Simulation summary

crystal; space group; functional; result
hR24-tungsten triboride; -; r²SCAN+rVV10; ΔHf -0.31 eV per atom
BaSeO3 (barium selenite); #11; an estimate of Ce³⁺'s light (PBEsol ΔSCF and a learned potential's force constants); "estimated Ce³⁺ Stokes shift 0.40 eV; estimated bandwidth of each component of the Ce³⁺ emission doublet at room temperature 254 meV"